Simulation summary

compound, symmetry, case, measured, theory, remark, result
SrSi₄O₉, "P321, no. 150", -, -, DFT-HSE06, -, calculated least direct gap 6.63 eV
gallium chromium oxide GaCr₃O₆, "R3, no. 146", -, -, DFT-HSE06, -, calculated least direct gap 4.57 eV; density 5.54 g/cm³; energy above competing phases 19 meV/atom
aluminum titanium nitride Al₃TiN₄, "Pmn2₁, no. 31", -, -, DFT-HSE06, -, calculated least direct gap 1.91 eV
AgMgAlS3, Cc, -, -, DFT-HSE06, -, calculated least direct gap 3.58 eV
Si₆P₂S₉, "P-43m, no. 215", -, -, DFT-HSE06, -, calculated least direct gap 3.20 eV; density 1.79 g/cm³; energy above competing phases 49 meV/atom
Ag₂SO₂, "P2₁3, no. 198", -, -, DFT-HSE06, -, calculated least direct gap 2.06 eV
BAs, "P6₃mc, no. 186", -, "BAs (cubic (zinc blende), F-43m): band gap 1.82 eV (single crystal, 300 K, UV-visible absorption); BAs (zinc blende, F-43m): smallest direct gap 4.12 eV (300 K, spectroscopic ellipsometry); BAs (zincblende, F-43m): density 5.22 g/cm³ (300 K)", DFT-HSE06, -, calculated least direct gap 3.27 eV; calculated band gap with spin-orbit coupling 1.83 eV; density 5.25 g/cm³; energy above competing phases 17 meV/atom
AlCu₂Si₂As₃Se₂, "Imm2, no. 44", -, -, DFT-HSE06, -, calculated least direct gap 0.70 eV; calculated band gap with spin-orbit coupling 0.66 eV; density 4.62 g/cm³; energy above competing phases 60 meV/atom
cesium calcium antimonide CsCaSb, "P4/nmm, no. 129", -, -, DFT-HSE06, -, calculated least direct gap 2.52 eV; calculated band gap with spin-orbit coupling 2.24 eV
KAsO₃, "P-1, no. 2", -, -, DFT-HSE06, -, calculated least direct gap 5.34 eV; calculated band gap with spin-orbit coupling 5.34 eV
lithium aluminum carbide LiAlC, "P4/nmm, no. 129", -, -, DFT-r2SCAN, -, calculated least direct gap 3.30 eV
pseudobrookite TiSc₂O₅, -, -, -, DFT-HSE06, -, calculated least direct gap 5.08 eV; density 3.64 g/cm³; energy above competing phases 7 meV/atom
magnesium cadmium zinc selenide MgCdZn₂Se₄, "I-42m, no. 121", -, -, DFT-HSE06, -, calculated least direct gap 2.43 eV; calculated band gap with spin-orbit coupling 2.30 eV
Sr2CaAlO4F, P4/mbm, -, -, HSEsol, -, calculated least direct gap 6.40 eV; density 4.62 g/cm³; energy above competing phases 11 meV/atom
Sb6As8Te21, P31c, no spin, -, r2SCAN+rVV10, -, calculated least direct gap 0.61 eV
Sn₄O₅F₆, "C2/m, no. 12", -, -, r2SCAN+rVV10, -, calculated least direct gap 2.57 eV
ordered Cd₀.₅Zn₀.₅Te, "R3m, no. 160", -, -, DFT-HSE06, -, calculated least direct gap 1.69 eV; calculated band gap with spin-orbit coupling 1.38 eV
La₃Cu₃Bi₄ intermetallic, "I-43d, no. 220", -, -, DFT-HSE06, -, calculated least direct gap 0.60 eV; calculated band gap with spin-orbit coupling 0.27 eV
rubidium yttrium hafnium oxide RbYHf₂O₆, "P2₁/m, no. 11", -, -, DFT-HSE06, -, calculated least direct gap 5.86 eV
Cd₃Na₂GeO₆, "C2/m, no. 12", -, -, DFT-HSE06, -, calculated least direct gap 2.31 eV; calculated band gap with spin-orbit coupling 2.18 eV
RbNdO2, R-3m, -, -, DFT-HSE06, 4f levels left out, calculated least direct gap 4.90 eV; calculated band gap with spin-orbit coupling 4.79 eV
LiCaYMg3N4, Pc, -, -, DFT-HSE06, -, calculated least direct gap 3.36 eV; calculated band gap with spin-orbit coupling 3.35 eV
Nowotny–Juza ZnLiP, -, -, -, DFT-HSE06, -, calculated least direct gap 2.65 eV
BaLi₂GeS₄, "I-42m, no. 121", -, band gap 3.66 eV (tetragonal), DFT-HSE06, -, calculated least direct gap 3.25 eV